Computed values

Formula & Symmetry & Case & lab value & Method & Result \\
\hline
S₂ScTl & P6₃/mmc & -1% biaxial strain in the (10-10) plane & - & PBEsol & strain-induced change in total energy 1.648 meV per atom; average in-plane stress (tensile positive) -1.206 GPa \\
BaCaO₆Ti₂ & Pmm2 & - & - & PBEsol & density ρ 5.040 g/cm3; average nearest-neighbour interatomic distance 2.024 angstrom; length of lattice vector a 3.886 angstrom; unit-cell parameter b 5.568 angstrom; c 5.620 angstrom; ⟨d⟩ from the Ca site to its 12 NNs 2.772 angstrom \\
CoCu₂Ni & P3m1 & -1% biaxial strain in the (0001) plane & - & PBE & volume 11 Å³ per atom \\
zinc-blende Si₀.₅Ge₀.₅ & F-43m & +1.5% biaxial strain in the (001) plane, other dimensions held & - & PBE & average nearest-neighbour interatomic distance 2.455 angstrom; shortest Si nearest-neighbour distance 2.455 angstrom; maximum first-shell bond length around silicon 2.455 angstrom \\
magnesium silicon nitride & R-3m & - & MgSiN2 (Pna21): smallest direct gap 6.35 eV (film, optical transmittance) & PBEsol & calculated lowest direct bandgap 5.145 eV \\
InScSe₃ & Cm & - & - & r2SCAN+rVV10 & effective mass of electrons 0.18 m0 \\
CoAgCu & Imm2 & - & - & EAM (force field) & lowest ω_opt(Γ) (< 0 if imaginary) 126.7 cm⁻¹ \\
hafnium silicate & F-43m & -2.25% biaxial strain in the (001) plane & - & HSE06@PBE & calculated lowest direct bandgap 6.329 eV \\
CoO₆YZn₃ & R3m & - & - & r2SCAN & magnetic moment 0.0 μB/atom \\
Cd2Hg2ZnTe5 & R3m & -0.75% biaxial strain in the (0001) plane & - & PBEsol & strain-induced change in total energy 0.788 meV per atom; average in-plane stress (tensile positive) -0.527 GPa \\
NaLiV2O4 & P-3m1 & on the lattice of NaLiNb2O4 & - & HSE06 & calculated band gap 0.7 eV \\
C₅Ge₃Si₄Sn₄ & P3m1 & at 1.5 GPa & - & r2SCAN+rVV10 & volume 17 Å³ per atom \\